First-principles data

compound & symmetry & case & theory & volume [Å³ per atom] & measured \\
\hline
Sr$_3$VAsO$_8$ & R3m & - & HSE06 hybrid DFT & 14.1 & - \\
In$_2$TeSe & P4mm & - & r2SCAN meta-GGA & 28.3 & - \\
tetragonal zircon BiVO$_4$ & I4$_1$/amd & under uniaxial strain of +1.6% in the [100] direction & DFT (PBEsol) & 14.4 & unstrained BiVO4 (I41/amd): volume 14.63 Å³/atom (diffraction) \\
rocksalt BaO & - & +1.2% isotropic strain within the (001) plane & rigid-ion Morse (force field) & 21.2 & - \\